Within mTASK, PuSb [Fm-3m] is found to have a magnetic moment of 2.52 μB/atom. In experiments on PuSb (Fm-3m), the saturation moment per atom is 0.335 μB (magnetization along the easy [100] axis). The (112̄0) face of Mn₄AlC₂As [P6̄m2, No. 187] (7.3 Å slab) was studied in DFT-PBEsol, where its magnetic moment equals 0.91 μB/atom. Within DFT-PBEsol, the (110) face of intermetallic MnFe₄PtNi₄ [P4mm, No. 99] (3.6 Å slab) is found to have a magnetic moment of 1.88 μB/atom. The (10-10) surface of Mn2Ge [P63/mmc] (14.2 Å film) was studied in hybrid DFT (HSE06), where its magnetic moment equals 2.36 μB/atom. Within DFT (r2SCAN), a (11-20) film of NiF3 (about 10 Å thick, with H for the outermost F) is found to have a magnetic moment of 0.25 μB/atom. The (100) face of sodium nickel dioxide (NaNiO₂) [Pmmn, No. 59] (7.0 Å slab) was studied in HSE12, where its magnetic moment equals 0.45 μB/atom. Within DFT (LDA), a 2D slab of vanadium(IV) selenide (VSe₂) [Cmce, No. 64] (1L) is found to have a magnetic moment of 0.32 μB/atom. Within hybrid DFT (HSE06), intermetallic AgFeRh₄Al₂ [P4/mmm, No. 123] is found to have a magnetic moment of 0.64 μB/atom.